Computed values

tetragonal CuAl2PSe2 (I-4m2, tetragonal); WC (remark: doubtful: it includes the strain energy of another functional's geometry); formation energy -0.6 eV atom⁻¹
trigonal LaYSiN2O2 (P3m1, trigonal), at the lattice parameters of LaYCN2O2; DD-r2SCANH; calculated VBM–CBM gap 2.2 eV
hexagonal Mn3Ir (P63/mmc, hexagonal), under 2 GPa; DFT-r2SCAN; second-order elastic constant C33 644.4 GPa; second-order elastic constant C44 174.9 GPa; ν_H 0.276; v_L (polycrystal) 6.583 km/s; isotropic aggregate V_S 3.662 km/s; θ_D from the mean sound velocity 540.6 K
orthorhombic FeCoNi3 (Cmcm, orthorhombic); PET-OMat-S (machine-learned potential); polycrystalline shear modulus in the Voigt-Reuss-Hill approximation 92.15 GPa; VRH-averaged elastic modulus E 236.4 GPa; ν_H 0.283; v_L (polycrystal) 5.878 km/s; isotropic aggregate V_S 3.234 km/s; θ_D from the mean sound velocity 483.1 K
monoclinic BaSb3 (P21/c, monoclinic); DFT-PBEsol (remark: without LO-TO splitting); ω_max(Γ) 168 cm-1
tetragonal LuAgS2 (I41md, tetragonal), under 6 GPa; DFT-HSE06; cell volume per atom 20 Å3/atom
2H β-CuCNS, +1.12% shear, axes [0001] and [11-20]; DFT-HSE06; calculated E_g (direct) 3.555 eV; hole conductivity effective mass (directional harmonic mean) 0.758 m_0; energy relative to the unstrained structure 0.071 meV/atom; σ_shear 0.102 GPa [experiment: CuCNS (rhombohedral beta-CuCNS, R3m): smallest direct gap 3.84 eV (film, UV-vis absorption)]
orthorhombic Al2TiN3 (Cmmm, orthorhombic), at the lattice parameters of Sc2TiN3; r2SCAN+SOC; near-Fermi-level density of states (DOS, window half-width ≈ 0.4 eV) 0.259 states/eV per atom
tetragonal NbRu5RhAl5 (I-4m2, tetragonal); DFT-r2SCAN; cell volume per atom 14 Å3/atom
monoclinic Au3Li7 (C2/m, monoclinic), at the lattice parameters of Au3Ag7; mBEEF; near-Fermi-level density of states (DOS, window half-width ≈ 0.2 eV) 0.362 states/eV per atom
orthorhombic Sc2CoRh3Sn2 (Fmmm, orthorhombic), uniaxial strain ∥ [100]: +1.5%; PBEsol+DMFT; calculated VBM–CBM gap 0.0 eV
tetragonal Ba2VInAl2S8 (P-42m, tetragonal), at the lattice parameters of Sr2VInAl2S8; DFT-HSE06; second-order elastic constant C44 12.82 GPa; largest local spin magnetic moment μ_spin 1.815 μ_B; ν_H 0.318; v_L (polycrystal) 4.479 km/s; isotropic aggregate V_S 2.313 km/s; θ_D from the mean sound velocity 263.9 K
Al2B3N5 (I-4m2); AM05; calculated E_g (direct) 3.191 eV
rhombohedral PbZrO3 (R-3c, rhombohedral), +4.5% shear, axes [1-100] and [0001]; DFT (LDA); electron band mass 0.33 m_0
tetragonal CrPt2Zn (P4/mmm, tetragonal); SevenNet-l3i5 (machine-learned potential) (remark: doubtful: it relaxed to a cell whose proportions differ from the given one's by over 8%); formation energy -0.3 eV atom⁻¹
tetragonal Cu3PSe4 (I-42m, tetragonal); DFT-r2SCAN; formation energy -0.2 eV atom⁻¹